4H-GaSe, free-standing 2D crystal, 2 layers
functional: rev-vdW-DF2
calculated smallest direct gap: 1.405 eV
experiment: GaSe (P63mc): band gap = 2.3 eV (film, 3 layers, 77 K, scanning tunnelling spectroscopy)

Ge3Si3N8 (Imm2, #44), Al_Si (6-fold site), 1 in 6
functional: PET-OMat-S+D3(BJ) (machine-learned potential)
substitution energy: 0.92 eV